When CaAl2Si2 (P-3m1, No. 164) is calculated with PET-OMAD-S (machine-learned potential), the shear modulus (Hill average) is 35.30 GPa, the Young's modulus (Hill average) is 88.29 GPa, the elastic constant C11 is 124.8 GPa, the elastic constant C12 is 42.72 GPa, the elastic constant C13 is 34.95 GPa and the elastic constant C33 is 74.72 GPa. We ran PBEsol on GaAl2P2N (I-4m2, No. 119) and found that its density is 3.388 g/cm³, its mean distance to the nearest neighbour is 2.155 Å, its lattice constant a is 3.646 Å, its lattice constant c is 14.73 Å and its mean distance from the N site to its 4 nearest neighbours is 2.009 Å. We ran vdW-DF-C09 on BaHgO2 (R-3m, No. 166) and found that its computed band gap is 2.17 eV. We ran PBE on BAlPSb (P3m1, No. 156) and found that its volume is 19.8 Å³ per atom. When half-Heusler VCoSn (F-43m) is calculated with LDA (remark: doubtful), the hole mass (harmonic mean over directions) is 1.501 m_e. We ran r2SCAN+D3(BJ)-ATM+SOC on Ti2NbMoN4 (Cmmm, No. 65) and found that its computed band gap is 0.00 eV. When LuNi2B2C (I4/mmm, No. 139) is calculated with PBE, the volume is 10.6 Å³ per atom. When TaWSi4 (Cmmm) is calculated with r²SCAN, the energy of formation is -0.34 eV per atom. When D022 VAl3 (I4/mmm) is calculated with PBE, the volume is 14.7 Å³ per atom. We ran PBE on IrRhAl2 (P4/mmm, No. 123) and found that its volume is 13.6 Å³ per atom. We ran CHGNet 0.3.0 (machine-learned potential) on hcp Ag (P63/mmc, No. 194) (+3% uniaxial strain along [1-100]) (remark: without LO-TO splitting) and found that its top optical phonon is 124 cm⁻¹. Experiment gives CuAl2 (I4/mcm) a resistivity of 6 μΩ cm. When fluorite-type CuAl2 (Fm-3m, No. 225) is calculated with PBEsol, the resistivity at 300 K is 3.8 μΩ cm. We ran PBE+D4 on K3AgCl4 (Pm-3m, No. 221) and found that its energy of formation is -1.66 eV per atom. When C15 YPt2 is calculated with PBE, the energy of formation is -1.10 eV per atom. Measurements on Si (Fd-3m) at ambient pressure find a volume of 20.02 Å³/atom (diffraction). We ran PBE on diamond cubic Si (Fd-3m) (at 2 GPa) and found that its volume is 20.0 Å³ per atom. We ran r²SCAN on Al2GaN3 (Immm, No. 71) (on the lattice of Sc2GaN3) and found that its lowest optical phonon at the zone centre (negative if imaginary) is -207.5 cm⁻¹. We ran r²SCAN on Sr2MoWO8 (I-4, No. 82) and found that its hole mass (harmonic mean over directions) is 2.485 m_e. When hexagonal TiB2 (+2% biaxial strain in the (0001) plane, other dimensions held) is calculated with r²SCAN (remark: without LO-TO splitting), the top optical phonon is 809 cm⁻¹. When AuPd2In (P-3m1, No. 164) is calculated with r²SCAN (remark: doubtful), the mean Fermi velocity is 7.177 10⁵ m/s. When K4I3Cl (Pm-3m) is calculated with PBE+D3(BJ), the hole mass (harmonic mean over directions) is 1.071 m_e. We ran PBEsol on NbRuRhAl (P4mm, No. 99) and found that its bulk modulus is 228 GPa. We ran PET-MAD-S 1.6 (machine-learned potential) on Ti2VC3 (I4/mmm, No. 139) and found that its volume is 9.8 Å³ per atom. When PtS (P42/mmc) is measured, the volume is 18.36 Å³/atom (diffraction). We ran r²SCAN on PtS (P42/mmc, No. 131) and found that its volume is 18.7 Å³ per atom. When TiRhAl2 (P-6m2) (on the lattice of TiAgAl2) is calculated with PBEsol, the mean distance to the nearest neighbour is 2.672 Å and the mean distance from the Rh site to its 12 nearest neighbours is 2.744 Å. In experiments on Ti3Ir (Pm-3n), the volume is 15.64 Å³/atom (diffraction). When A15 Ti3Ir (Pm-3n, No. 223) is calculated with PET-OMAD-S (machine-learned potential), the volume is 15.2 Å³ per atom. Experimentally, Na (Im-3m) at ambient pressure has a volume of 39.49 Å³/atom (293 K, diffraction). When body-centered cubic Na (at 8 GPa) is calculated with PBEsol, the volume is 23.3 Å³ per atom. When ordered Hf0.5Ti0.5N (P4/mmm, No. 123) is calculated with PBEsol, the density of states within about 0.4 eV of the Fermi level is 0.395 states/eV per atom, the shear modulus (Hill average) is 182.4 GPa, the Young's modulus (Hill average) is 452.6 GPa, the highest zone-centre vibration of the computed cell is 579.1 cm⁻¹, the energy of mixing from TiN and HfN in the Fm-3m structure is 31.05 meV/atom and the Poisson's ratio (Hill average) is 0.241. Experiment gives ZnS (F-43m) a shear modulus of 31.5 GPa (cubic), a Young's modulus of 74 GPa (polycrystal, CVD, treated at high temperature and pressure), a C11 of 102 GPa (sphalerite, single crystal, 298 K), a C12 of 65.3 GPa (zincblende, 300 K), a C44 of 44.3 GPa (zincblende, single crystal, 298 K) and a Poisson's ratio of 0.28 (multispectral grade). When zincblende ZnS (F-43m, No. 216) is calculated with PET-OMAD-S (machine-learned potential), the shear modulus (Hill average) is 33.45 GPa, the Young's modulus (Hill average) is 87.49 GPa, the elastic constant C11 is 102.6 GPa, the elastic constant C12 is 62.39 GPa, the elastic constant C44 is 47.07 GPa and the Poisson's ratio (Hill average) is 0.308. Measurements on Sc3InN (Pm-3m) find a volume of 17.60 Å³/atom (diffraction). When antiperovskite Sc3InN is calculated with revTPSS, the volume is 17.6 Å³ per atom. Experiment gives BAsO4 (I-4) a bulk modulus of 49 GPa (powder, high-pressure X-ray diffraction). When cristobalite-type BAsO4 (I-4) is calculated with PBEsol, the bulk modulus is 52 GPa. Measurements on SnO2 (P42/mnm) find a shear modulus of 101.8 GPa (rutile), a Young's modulus of 263 GPa (298 K), a C11 of 261.7 GPa (single crystal), a C12 of 177.2 GPa (cassiterite (rutile structure), 298 K), a C13 of 155.5 GPa (single crystal) and a C33 of 449 GPa (single crystal, ultrasonic pulse superposition). When rutile SnO2 (started as rutile) is calculated with PET-OMAD-S (machine-learned potential), the shear modulus (Hill average) is 61.44 GPa, the Young's modulus (Hill average) is 165.7 GPa, the elastic constant C11 is 194.0 GPa, the elastic constant C12 is 178.6 GPa, the elastic constant C13 is 136.5 GPa and the elastic constant C33 is 387.4 GPa. We ran LDA on MgZn2O3 (I4/mmm, No. 139) (-1.5% uniaxial strain along [001]) and found that its volume is 9.3 Å³ per atom.